DFT results

With HSE06, we obtain for RuNdAsO (P4/nmm) a magnetic moment per atom of 0.75 Bohr magnetons per atom. With HSE06, we obtain for FePt2Sb (I4/mmm) (on the lattice of FeRh2Sb) a magnetic moment per atom of 0.94 Bohr magnetons per atom. Calculations on CrRbS2 (R3m) with HSE06 yield a magnetic moment per atom of 0.75 Bohr magnetons per atom. Experimentally, Fe2CoSi (F-43m) has a saturation moment per atom of 1.3 μB (polycrystal, 1.8 K, SQUID magnetometry). With HSE06, we obtain for Fe2CoSi (I-4m2) a magnetic moment per atom of 1.75 Bohr magnetons per atom.